PBEsol gives FePt<sub>6</sub>Ni (P4/mmm) (+1.5% biaxial strain in the (001) plane) an average volume per atom of 14.3 A^3/atom.

HSE06 gives CoNi3 (P-6m2) a computed E<sub>gap</sub> of 0.00 eV.

PBEsol predicts that inverse Heusler Mn<sub>2</sub>CoGe (F-43m) (remark: doubtful) has a net magnetization of 0.75 μ_B/atom. As measured, Mn2CoGe (F-43m) has a saturation moment per atom of 0.7475 μB (polycrystal, 5 K, SQUID).

HSE06+D3 predicts that 1T-PtS<sub>2</sub> (+3% biaxial strain in the (10-10) plane, other dimensions held) has a computed E<sub>gap</sub> of 1.35 eV. In the lab, unstrained PtS2 (P-3m1) shows a band gap of 0.95 eV (layer-type structure).